First-principles data

MEAM (force field) gives h-Al₂Ti (+2.4% uniaxial deformation along [100], cell otherwise fixed) a strain-induced change in total energy of 5.348 meV per atom and a uniaxial stress σ (positive in tension) of 4.249 GPa.
DFT-PBEsol predicts that LiTiRh2 [Fm-3m] has an average volume per atom of 13.1 Å³/atom.
HSE06@PBE predicts that ISe [Aea2, #41] has a theoretical smallest direct gap of 2.081 eV.
WC+SOC predicts that MnCuSb [F-43m] (on the lattice of MnPtSb) has a N(E) within ~0.2 eV of EF of 0.499 states/eV per atom, a mean Fermi velocity ⟨vF⟩ of 5.203 10⁵ m/s and a maximum local spin moment of 3.989 μB. Experiment gives unstrained MnCuSb (cubic half-Heusler, F-43m) an ordered moment of 3.95 μB (for Mn).
r²SCAN+D3(BJ) gives ordered As₂Se₀.₅S₀.₅ [Pc, #7] (pressure: 1 GPa) a distance from S to its farthest first-shell neighbor of 2.228 Å and a relative volume change of -2.810 %.
r²SCAN+D3(BJ)-ATM predicts that gallium nitride (GaN) (-0.75% biaxial strain parallel to (0001)) has an average volume per atom of 11.2 Å³/atom. Experimentally, unstrained GaN (P63mc) has a volume of 11.52 Å³/atom (diffraction).
vdW-DF2 gives ordered Ga₀.₅Al₀.₅N [P3m1, #156] (-1.5% biaxial strain parallel to (0001)) a direction-averaged hole mass mh (harmonic mean) of 0.663 m_0.
MACE-MPA-0 (machine-learned potential) gives ordered Cd₀.₈Zn₀.₂O [I4/m, #87] an isotropic shear modulus μ (Hill approximation) of 46.50 GPa, a VRH Young's modulus of 124.6 GPa, a single-crystal elastic constant C11 of 188.8 GPa, a single-crystal elastic constant C12 of 101.1 GPa, a single-crystal elastic constant C13 of 99.00 GPa and a single-crystal elastic constant C33 of 187.0 GPa.
SevenNet-l3i5 (machine-learned potential) predicts that Fe2Ni3Ag3 [P4mm] (remark: without LO-TO splitting) has a top zone-centre optical mode of 287 1/cm.
PBEsol+D3 gives Ca3PbF8 [Pm-3m] an average volume per atom of 14.1 Å³/atom.
GLLB-SC predicts that BiSbTe₃ [R3m, #160] has a theoretical smallest direct gap of 0.326 eV.
DFT-PBEsol predicts that N₇V₃W₄ [P3m1, #156] (uniaxial [0001] strain of +1.6%) has a N(E) within ~0.4 eV of EF of 0.424 states/eV per atom, a strain-induced change in total energy of 5.491 meV per atom and a uniaxial stress σ (positive in tension) of 11.78 GPa.
MACE-MPA-0 (machine-learned potential) predicts that CsCl-type AuCd has an average volume per atom of 19.4 Å³/atom. In the lab, it shows a volume of 18.30 Å³/atom (diffraction).
optB86b-vdW gives V2H [C2/m] a N(E) within ~0.2 eV of EF of 0.737 states/eV per atom and a mean Fermi velocity ⟨vF⟩ of 3.334 10⁵ m/s.
DFT-PBE predicts that Al₃As₄B [P4̄3m, #215] has an isotropic shear modulus μ (Hill approximation) of 48.86 GPa, a VRH Young's modulus of 121.0 GPa, a single-crystal elastic constant C11 of 124.6 GPa, a single-crystal elastic constant C12 of 53.37 GPa and a single-crystal elastic constant C44 of 60.41 GPa.
GFN1-xTB (tight binding) gives NbS₄Ti [P6̄m2, #187] (remark: without LO-TO splitting) a top zone-centre optical mode of 344 1/cm.